{"formula": "Cs2Ce(BO3)2", "sg": "R-3m", "xc": "r²SCAN", "mean atomic volume [Å³/atom]": 16.8}
{"formula": "AmVSiO5", "sg": "P-1", "xc": "r²SCAN+U", "mean atomic volume [Å³/atom]": 11.9}
{"formula": "AgNa2ICl6", "sg": "P1", "xc": "r²SCAN+rVV10", "mean atomic volume [Å³/atom]": 27.4}
{"formula": "C14H18N4O4", "sg": "P21/c", "xc": "r²SCAN+rVV10", "mean atomic volume [Å³/atom]": 8.4}
{"formula": "B20 BeAu", "xc": "r²SCAN", "mean atomic volume [Å³/atom]": 12.9, "lab value": "volume = 12.71 Å³/atom (diffraction)"}
{"formula": "Ca2Mg3Ag4", "sg": "Cmce", "xc": "r²SCAN", "mean atomic volume [Å³/atom]": 22.4}
{"formula": "ZrTiZnAl", "sg": "P4mm", "xc": "r²SCAN", "mean atomic volume [Å³/atom]": 17.3}
{"formula": "C8H8B2F4", "sg": "P21/c", "xc": "r²SCAN+rVV10", "mean atomic volume [Å³/atom]": 9.3, "lab value": "volume = 10.03 Å³/atom (150 K, diffraction)"}
{"formula": "Hf2Sb3Te", "sg": "Cm", "xc": "r²SCAN+rVV10", "mean atomic volume [Å³/atom]": 24.6}
{"formula": "KLi4Ag3F12", "sg": "Im-3", "xc": "r²SCAN", "mean atomic volume [Å³/atom]": 11.2}
{"formula": "La2Pt3Zn4In", "sg": "P-4m2", "xc": "r²SCAN", "mean atomic volume [Å³/atom]": 19.9}
{"formula": "C8H14K2O12", "sg": "P21/c", "xc": "r²SCAN+rVV10", "mean atomic volume [Å³/atom]": 9.5}
{"formula": "Au3SrSb2", "sg": "P-1", "xc": "r²SCAN+rVV10", "mean atomic volume [Å³/atom]": 24.1}
{"formula": "RhNi6Zr2", "sg": "C2/m", "xc": "r²SCAN", "mean atomic volume [Å³/atom]": 13.2}
{"formula": "Mn2Zr3", "sg": "C2/c", "xc": "r²SCAN", "mean atomic volume [Å³/atom]": 19.9}
{"formula": "Tl3SbCl6", "sg": "P21/c", "xc": "r²SCAN+rVV10", "mean atomic volume [Å³/atom]": 30.4}
{"formula": "InCuBi2Se5", "sg": "Cmc21", "xc": "r²SCAN+rVV10", "mean atomic volume [Å³/atom]": 25.3}
{"formula": "C10H17Cl3CuN4O", "sg": "P-1", "xc": "r²SCAN+rVV10", "mean atomic volume [Å³/atom]": 10.6}
{"formula": "V2O3F3", "sg": "P1", "xc": "r²SCAN+U", "mean atomic volume [Å³/atom]": 12.4}
{"formula": "Sn2InPd2RhLa3", "sg": "Amm2", "xc": "r²SCAN", "mean atomic volume [Å³/atom]": 23.8}
{"formula": "Sc3C", "sg": "R-3m", "xc": "r²SCAN", "mean atomic volume [Å³/atom]": 20.0}
{"formula": "PaCdCl6", "sg": "R-3", "xc": "r²SCAN+rVV10", "mean atomic volume [Å³/atom]": 27.2}
{"formula": "WCrNiIr", "sg": "Pmmm", "xc": "r²SCAN", "mean atomic volume [Å³/atom]": 13.1}
{"formula": "Ir3MoZr4", "sg": "I4/mmm", "xc": "r²SCAN", "mean atomic volume [Å³/atom]": 17.9}
{"formula": "Sc3Sb2Se", "sg": "Immm", "xc": "r²SCAN", "mean atomic volume [Å³/atom]": 23.8}
{"formula": "ZnPtRhTi", "sg": "F-43m", "xc": "r²SCAN", "mean atomic volume [Å³/atom]": 14.3}
{"formula": "KBiI3O10H", "sg": "P-1", "xc": "r²SCAN", "mean atomic volume [Å³/atom]": 15.6, "lab value": "volume = 15.04 Å³/atom (293 K, diffraction)"}
{"formula": "BiNiUO6", "sg": "P-3", "xc": "r²SCAN+U", "mean atomic volume [Å³/atom]": 13.3}
{"formula": "HgRa2F8", "sg": "Immm", "xc": "r²SCAN", "mean atomic volume [Å³/atom]": 16.4}
{"formula": "NbP2NCl12", "sg": "C2/c", "xc": "r²SCAN+rVV10", "mean atomic volume [Å³/atom]": 25.5}
{"formula": "GeTa3S6", "sg": "P63/mcm", "xc": "r²SCAN", "mean atomic volume [Å³/atom]": 19.7}
{"formula": "Pb2Cs3Br9", "sg": "P-3m1", "xc": "r²SCAN+rVV10", "mean atomic volume [Å³/atom]": 36.6}